Simulation summary

When Ga7Te10 (R32) is calculated with r2SCAN+rVV10, the density ρ is 5.48 g/cm^3, the signed distance to the hull of all other phases (positive above) is -2 meV atom⁻¹ and the atomisation energy per atom is 3.11 eV/atom.

We ran r²SCAN on the (101) surface of Nb9VO25 (I-4) and found that its surface energy σ is 0.88 J/m^2.

When Ba3SrSn2RuO10 (P4/nmm) is calculated with r²SCAN (remark: the magnetic order is undecided), the max. atomic moment is 1.14 μ_B, the spontaneous magnetization is 0.10 T, the modulus of the electron spin polarization P(EF) is 91 % and the energy advantage of parallel spin alignment over the best alternative arrangement is 0.0 meV per magnetic atom.

When CsBaSrLaMg₄Be₄Al₈N₁₆ (I-4) is calculated with r²SCAN, the E_f is -1.22 eV/atom.

We ran r²SCAN on Ba₁₂Zn₁₁PdZr₂S₂₈ (10-1) (P1) and found that its surface energy σ is 0.58 J/m^2.

We ran r²SCAN on gamma-InSe and found that its ε_elec from r2SCAN is 7.22. Experiment gives it an electronic permittivity of 7 (layered, along c, reflectivity).

We ran the study of doping limits (r2SCAN+rVV10, against HSE06's band edges) on MgRh₂S₄ (Fd-3m) and found that its Fermi-level limit for hole doping, measured upward from the top of the valence band is 0.18 eV and its upper limit of the Fermi level under n-type doping, measured down from the CBM is 0.28 eV.

When Pd₃Au₃Zn₂Al₄ (110) (Immm) is calculated with r²SCAN, the work function Φ is 4.53 eV.

When Mg₂TlSn₂As₅ (P1) is calculated with r²SCAN, the elastic shear modulus is 24 GPa and the E is 62 GPa.

When TlNb3O8 (Cmcm) is calculated with r²SCAN, the computed lowest direct bandgap is 3.03 eV.

We ran r2SCAN (on a learned potential's structures, which DFT didn't relax again where its forces were small, with any size correction from that potential's own relaxations) on Ba₆Sc₂Te₃O₁₈ (Immm) (ion: Cu, by: interstitial, directions: 1) and found that its copper interstitial migration energy along the most favorable pathway is 3.11 eV.

We ran r²SCAN on Na₂Si₃O₇ (P-42₁m) and found that its V/N is 11.8 Å³ per atom.

We ran r²SCAN on Ga₃F₈ (Cc) and found that its ε_elec from r2SCAN is 5.56.

We ran HSE on GaAl₂As₃ (Pbca) and found that its computed energy band gap is 1.92 eV.

We ran r²SCAN on LiMg₁₆Zn₁₅Te₃₁F (11-1) (Cm) and found that its surface energy σ is 0.32 J/m^2.

When KTeO₃ (Fm-3m) is calculated with r2SCAN+rVV10, the E_f is -1.42 eV/atom.

We ran r²SCAN on AlF₃ (Pm-3m) and found that its V/N is 11.6 Å³ per atom. When AlF3 (R-3c) is measured, the volume is 10.90 Å³/atom (diffraction).

We ran r2SCAN+rVV10 on Ag₂MgSiTe₄ (I-42m) and found that its V/N is 30.8 Å³ per atom.

When AgNi₂O₄ (100) (P2/m) is calculated with r²SCAN, the surface energy σ is 0.75 J/m^2.

When V_N⁰ in Li₃₂Hf₁₆AsN₃₁ (P3m1) (in the nitrogen-rich limit) is calculated with r²SCAN, the defect formation enthalpy ΔHf is 4.30 eV.

When NiMoO₄ (R-3) is calculated with r2SCAN+U+rVV10, the V/N is 13.2 Å³ per atom.

When Hf6Pd16Ge7 (Fm-3m) is calculated with DFT-LDA, the density ρ is 12.26 g/cm^3, the signed distance to the hull of all other phases (positive above) is 94 meV atom⁻¹ and the density of states at the Fermi level is 0.43 per eV per atom.

When Ag₅Ga₄Te₉ (C2) is calculated with r²SCAN, the density ρ is 5.91 g/cm^3, the signed distance to the hull of all other phases (positive above) is 17 meV atom⁻¹, the atomisation energy per atom is 2.86 eV/atom and the density of states at the Fermi level is 0.32 per eV per atom.

We ran DD-r2SCANH with spin-orbit coupling on TaIrSn (F-43m) and found that its DD-r2SCANH minimum direct gap minus fundamental gap is 0.81 eV.